Simulation summary

Within PET-MAD-S 1.6 (machine-learned potential), NbTiO4 [Pmn21] is found to have a bulk modulus B$_{0}$ of 219 GPa. GaInN$_{2}$ [P3m1, trigonal] was studied in GFN1-xTB (tight binding), where its mean atomic volume equals 15 Å3/atom. Within rev-vdW-DF2, GaInSe$_{2}$ [R3m, rhombohedral] (+3% uniaxial strain along [1-100]) is found to have a mean atomic volume of 28 Å3/atom. Cr$_{2}$CuS$_{2}$Te$_{2}$ [Cm, monoclinic] was studied in DFT-PBEsol, where its formation energy equals -0.4 eV/atom. cobalt rhodite (CoRh$_{2}$O$_{4}$) [Fd$\bar{3}$m, cubic] (at 6 GPa) was studied in RPBE+U, where its magnetic moment per atom equals 0.4 Bohr magnetons per atom. Within HSEsol, SnO2 [P3121] is found to have a theoretical minimum direct energy gap of 3.018 eV. Experiment gives SnO2 (rutile, P42/mnm) a band gap of 3.8 eV (powder, UV-vis-NIR diffuse reflectance). Ir2NiCoAl8 [C222] was studied in DFT (r2SCAN) (remark: doubtful: it includes the strain energy of another functional's geometry), where its formation energy equals -0.5 eV/atom. SnGeBiSb$_{3}$Te$_{8}$ [Pm, monoclinic] was studied in DFT-PBE, where its theoretical VBM–CBM gap equals 0.0 eV. Within PET-OMat-S (machine-learned potential), GaAl$_{2}$Sb$_{2}$As [P3m1, trigonal] is found to have a mean atomic volume of 28 Å3/atom. PbSrNa$_{2}$S$_{4}$ [I$\bar{4}$2m, tetragonal] was studied in DFT (r2SCAN) (remark: doubtful), where its electron band mass equals 0.86 m0. Within DFT-PBE, a two-dimensional crystal of SnSb$_{2}$Te$_{4}$ is found to have a theoretical minimum direct energy gap of 0.845 eV. Within DFT-PBE, Ni$_{2}$CrVTa$_{2}$ [Amm2, orthorhombic] is found to have a mean atomic volume of 14 Å3/atom. Within SevenNet-l3i5 (machine-learned potential), Cs2AuF4 [I4/mmm] is found to have a wavenumber of the lowest-lying optical phonon at the Brillouin zone centre (negative if imaginary) of 40.09 cm^-1. Within DFT-PBE, ZrHfPb$_{2}$O$_{6}$ [R3m, rhombohedral] (at 6 GPa) is found to have a m$_{h}$* (harmonic average over directions) of 0.765 m0. fcc tin (+1.2% uniaxial strain along [111]) was studied in DFT-PBEsol (remark: doubtful: the k-mesh, or the interpolation on it, may be too coarse), where its a-axis length equals 4.733 Å, its theoretical density equals 7.441 g/cm³, its average distance from each atom to its closest neighbor equals 3.324 Å, its distance from tin to the closest atom in its first coordination shell equals 3.324 Å, its first-shell Sn bond distance (max.) equals 3.369 Å and its average Poisson strain equals -0.805 %. Measurements on unstrained Sn (white tin (tetragonal), I41/amd) find a density of 7.31 g/cm³. Within PBE+U, CoRhF5 [C2/c] is found to have a mean atomic volume of 13 Å3/atom. Ti$_{2}$SiGeO$_{8}$ [Imm2, orthorhombic] (-1% biaxial strain in the (001) plane) was studied in DFT (r2SCAN), where its strain energy E$_{s}$ equals 2.723 meV atom⁻¹ and its avg. in-plane stress (+ = tension) equals -4.236 GPa. Within rev-vdW-DF2, Ge$_{2}$SbGaTe$_{5}$ [P3m1, trigonal] (+1.5% biaxial strain in the (0001) plane) (remark: doubtful) is found to have a density of states within about 0.2 eV of the Fermi energy of 0.268 states/eV per atom. Within MACE-MPA-0 (machine-learned potential), Fe3Ni2 [Fmmm] is found to have a mean atomic volume of 12 Å3/atom. Within DFT (r2SCAN), antiperovskite InSc$_{3}$C is found to have a mean atomic volume of 19 Å3/atom. CSi$_{15}$ [Amm2, orthorhombic] was studied in GFN1-xTB (tight binding), where its mean atomic volume equals 20 Å3/atom. Within PBE+D3(BJ), Hf2ZrS6 [C2/m] (-3% biaxial strain in the (001) plane) is found to have a first-shell S bond distance (max.) of 2.534 Å and a strain along the (001) plane normal of 1.030 %. A two-dimensional crystal of PbPS$_{3}$ (on the lattice of SnPS3) was studied in optB86b-vdW, where its theoretical VBM–CBM gap equals 2.1 eV. Within DFT-PBE, Ga2AsBi [P-4m2] (-1.5% biaxial strain in the (110) plane) (remark: without LO-TO splitting) is found to have a maximum zone-center phonon frequency (no LO-TO splitting) of 211 cm^-1.